As1 H1 Si1 (#156) by r2SCAN+rVV10 → mean atomic volume 19.3 Å³/atom
Mo1 N2 Zr1 (#174) by PBEsol+DMFT → long-time d-shell moment in the paramagnet (maximum over sites) 0.075 μ_B, largest instantaneous d-shell magnetic moment 1.741 μ_B, m*/m_band 1.103
YbPdAu4 (F-43m) by MACE-MPA-0 (machine-learned potential) (remark: without LO-TO splitting) → maximum zone-center phonon frequency (no LO-TO splitting) 218 1/cm
Ta5V (Cmmm), +2.25% biaxial strain in the (010) plane by HSE06 hybrid DFT → density of states within about 0.2 eV of the Fermi energy 1.048 states/eV per atom, strain energy 12.43 meV per atom, average in-plane stress (tensile positive) 5.210 GPa
Ga1 In1 Rb2 S4 (#10) by optPBE-vdW → wavenumber of the lowest-lying optical phonon at the Brillouin zone centre (negative if imaginary) 50.65 1/cm
Cu3 Hf1 S4 (#215) by r2SCAN+SOC → calculated VBM–CBM gap 0.00 eV
Al1 In1 P2 (#115), -1.5% biaxial strain in the (100) plane by DFT-LDA → mean atomic volume 21.9 Å³/atom
As1 Au1 La1 (#194), on the lattice of LaPdAs by HSE06 hybrid DFT → calculated VBM–CBM gap 0.00 eV
CuAuZnGeS4 (I-4) by r2SCAN meta-GGA → lattice parameter a 5.405 Å, length of lattice vector c 10.85 Å, density ρ 5.521 g/cm3, avg. NN distance rNN 2.303 Å
Ni1 Ti2 (#139) by SCAN → density of states within about 0.2 eV of the Fermi energy 0.714 states/eV per atom, average band velocity magnitude at EF 3.731 10⁵ m/s
Co4 Ge1 Mn3 (#139), +1.6% biaxial strain in the (100) plane by PET-OMat-S (machine-learned potential) → wavenumber of the lowest-lying optical phonon at the Brillouin zone centre (negative if imaginary) 152.3 1/cm
Mg1 O2 Zn1 (#187), +2% biaxial strain in the (10-10) plane by GGA-PBEsol → strain energy 3.984 meV per atom, average in-plane stress (tensile positive) 3.141 GPa
double perovskite MgLa2GeO6 by PBE0 (remark: without LO-TO splitting) → maximum zone-center phonon frequency (no LO-TO splitting) 735 1/cm
Ag2 Al1 Sr1 (#166) by MS-PBEl → density of states within about 0.2 eV of the Fermi energy 0.473 states/eV per atom, average band velocity magnitude at EF 7.530 10⁵ m/s
Hf3Zr2S6Se4 (P3m1) by r2SCAN+D3(BJ) → calculated Eg (direct) 0.985 eV
HfNbSi2C4 (P3m1), -2.25% biaxial strain in the (0001) plane, other dimensions held by GGA-PBEsol (remark: without LO-TO splitting) → maximum zone-center phonon frequency (no LO-TO splitting) 843 1/cm
Mo4 Nb1 V1 (#65) by optB88-vdW → calculated VBM–CBM gap 0.00 eV
Ge2 N2 S1 (#139) by HSE06 hybrid DFT → E_form 0.33 eV/atom
As1 P3 Se2 Te4 (#8) by r2SCAN+D3(BJ) → density ρ 5.465 g/cm3, avg. NN distance rNN 2.551 Å, lattice parameter a 19.80 Å, unit cell dimension b 3.844 Å, length of lattice vector c 6.731 Å, β (conventional cell) 97.31 degrees
Al1 In1 S3 (#161) by GGA-PBEsol → CBM effective mass 0.14 m_e
InGaAl2P3As (Cm) by GGA-PBEsol → εs 12.3
Cu2 Mg1 Zn1 (#123) by r2SCAN meta-GGA → density of states within about 0.2 eV of the Fermi energy 0.252 states/eV per atom, directionally averaged bare plasma frequency 8.987 eV, in-plane Drude plasma frequency 8.960 eV, unscreened plasma frequency along c 9.041 eV, bulk resistivity × MFP, directional mean 7.824 10⁻¹⁶ Ω m², basal-plane ρλ 7.771 10⁻¹⁶ Ω m²
LiCdSb (P63mc) by r2SCAN+D3(BJ) → calculated VBM–CBM gap 0.50 eV
Co1 N1 Zn3 (#123), -1% uniaxial strain along [001] by GGA-PBEsol → mean atomic volume 12.3 Å³/atom
Cs1 H2 Li1 (#160) by optB88-vdW → wavenumber of the lowest-lying optical phonon at the Brillouin zone centre (negative if imaginary) -170.1 1/cm
Cr1 Mg1 O6 Sr2 (#87) by r2SCAN meta-GGA → calculated Eg (direct) 0.560 eV
S1 Te1 Zn2 (#160), +5.4% shear strain between [0001] and [1-100] by mBEEF → calculated Eg (direct) 0.879 eV
Ba1 S3 (#41) by WC → mean atomic volume 27.3 Å³/atom; vs expt.: Ba1 S3 (P21212): volume 24.16 Å³/atom (diffraction)
Pd2 Sr1 Zr1 (#123) by AM05 (remark: doubtful) → average band velocity magnitude at EF 4.018 10⁵ m/s
Ge1 Hf2 O8 Pb1 (#35) by PET-OMat-S (machine-learned potential) → wavenumber of the lowest-lying optical phonon at the Brillouin zone centre (negative if imaginary) 73.25 1/cm, average lattice thermal conductivity at 300 K 8.823 W/m-K, orientation-averaged phonon thermal conductivity at 300 K for isotopically pure material 8.860 W/m-K
Hf1 N2 Nb1 Ti2 (#6) by GGA-PBEsol (remark: without LO-TO splitting) → maximum zone-center phonon frequency (no LO-TO splitting) 601 1/cm
Al1 Cu1 Se2 (#84), +1.5% biaxial strain in the (001) plane by SOGGA → strain energy 0.964 meV per atom, average in-plane stress (tensile positive) 0.484 GPa